Calculated properties

Within vdW-DF, the (110) surface of YAlO3 [Pmc21] (11.8 Å film) is found to have an electron affinity of 2.25 eV.

Within PBEsol, tetragonal La$_{5}$CoSn intermetallic [P4/mmm] is found to have a theoretical band gap of 0.00 eV.

orthorhombic ordered Cs$_{2}$CaCl$_{2}$I$_{0.5}$Br$_{1.5}$ [Amm2] was studied in r2SCAN, where its electron effective mass equals 0.38 electron masses.

orthorhombic LaPtNi$_{2}$Pd$_{2}$ intermetallic [Cmmm] was studied in SG4, where its bulk modulus equals 162 GPa.

Within r2SCAN, the (001) surface of Ra2AuO3 [Immm] (6.7 Å film) is found to have a surface energy of 0.51 J/m².

A (010)-oriented surface of orthorhombic TiTaMo$_{4}$ intermetallic [Cmmm] (film thickness 14.3 Å) was studied in r2SCAN, where its density of states within about 0.2 eV of the Fermi level equals 1.137 states/eV per atom.

triclinic AgLiCdSiSe$_{2}$S$_{2}$ [P1] was studied in PBEsol (remark: doubtful), where its hole mass (harmonic mean over directions) equals 0.961 m_e.

Within SOGGA, a Li atom occupying a Mg lattice site in tetragonal Mg$_{4}$Co intermetallic [I4/m] (1-in-20 replacement) is found to have a density of states within about 0.4 eV of the Fermi level of 0.644 states/eV per atom.

orthorhombic ordered MoS$_{0.5}$Te$_{1.5}$ [Pmn2$_{1}$] was studied in HSE06, where its theoretical band gap equals 1.08 eV.

A (11$\bar{2}$0)-oriented surface of hexagonal CaHg$_{2}$ intermetallic [P6/mmm] (film thickness 9.8 Å) was studied in PBEsol (remark: doubtful), where its density of states within about 0.2 eV of the Fermi level equals 0.645 states/eV per atom.

Within PBEsol, a vanadium atom occupying a Ga lattice site in wurtzite GaP (1-in-18 replacement) is found to have a theoretical widest gap near the Fermi level of 0.549 eV and a theoretical gap between filled and empty levels of 0.549 eV. Measurements on GaP (P63mc) find a band gap of 2.19 eV (nanostructure, film, 10 K, photoluminescence excitation).

Within PBEsol, a (110)-oriented surface of tetragonal Hf$_{4}$MoPd intermetallic [P4/mmm] (film thickness 9.4 Å) is found to have a work function of 4.34 eV.